compound & symmetry & case & experiment & theory & computed band gap Eg [eV] \\
\hline
Cu2Co & - & (001)-oriented slab, ~11 Å thick & - & BLYP & 0.0 \\
cadmium metastannate & - & (0001)-oriented slab, film thickness ~15 Å, plane indexed on the ordered lattice, Sr replacing the outermost Cd atoms & - & HSE06@PBE & 3.2 \\
(100)-oriented anti-Ruddlesden–Popper Bi2Ca4O surface & - & 11.8 Å thick layer & - & DFT (PBEsol) & 0.0 \\
rhombohedral Sb2SeTe2 & R3m & 2D sheet, 1 layer thick & bulk Sb2SeTe2 (R-3m): band gap = 0.34 eV (296 K, optical transmission) & HSE06 hybrid DFT & 1.1 \\
corundum-type lutetium sulfide & - & - & band gap = 3.2 eV & HSE06@PBE & 3.6 \\
(10-10)-oriented trigonal TiHf2CN2 surface & P-3m1 & 5.5 Å thick layer & - & MS2 & 0.0 \\
(111)-oriented cubic strontium fluoride surface & Fm-3m & 16.6 Å thick layer & - & PW91 & 6.6 \\
orthorhombic IrTiO4 & Cmmm & - & - & DFT (PBE) & 0.0 \\